Calculated properties

compound & symmetry & system & lab value & functional & volume [Å³/atom] \\
\hline
AuBSe2 & P3m1 & - & - & PBE & 21.3 \\
BaZrO3 & I4/mcm & -0.5% uniaxial strain along [001] & unstrained BaZrO3 (Pm-3m): volume = 14.73 Å³/atom (diffraction) & SevenNet-0 (machine-learned potential) & 15.4 \\
polar orthorhombic zirconium oxide & - & - & volume = 11.28 Å³/atom (diffraction) & PET-MAD-S 1.6 (machine-learned potential) & 11.4 \\
C$_2$N$_3$Ti$_5$ & No. 166 & -1% biaxial strain in the (0001) plane & - & PBEsol & 9.4 \\
O$_4$VW & No. 65 & - & - & PBE & 10.9 \\
antifluorite lithium sulphide & No. 225 & - & volume = 15.62 Å³/atom (diffraction) & PET-OMat-S+D3(BJ) (machine-learned potential) & 14.3 \\
ordered AlAs$_{0.25}$Sb$_{0.75}$ & No. 121 & +1.2% biaxial strain in the (001) plane & - & PBEsol & 27.9 \\
ordered Sn$_{0.5}$Ge$_{0.5}$ & No. 186 & at 4.5 GPa & - & MACE-MPA-0 (machine-learned potential) & 26.9 \\
ScGa2Al3N6 & C2/m & - & - & SevenNet-0 (machine-learned potential) & 9.2 \\
ordered Si$_{0.5}$Ge$_{0.25}$Sn$_{0.25}$ & No. 115 & - & - & PBEsol & 24.1 \\
N$_6$Nb$_4$TaZr & No. 156 & at 15 GPa & - & PBE & 10.5 \\
MgMn$_6$Sn$_6$ & No. 191 & - & - & CHGNet 0.3.0 (machine-learned potential) & 17.8 \\